First-principles data

cubic perovskite PbKBr3; DFT-r2SCAN; electron effective mass: 0.22 m0
C15 Ni2La (space group Fd-3m, cubic), (111) in-plane biaxial strain of +1.5%; DFT-PBE; V/N: 17.0 A^3/atom; vs experimental value: unstrained Ni2La (Fd-3m): volume 16.80 Å³/atom (diffraction)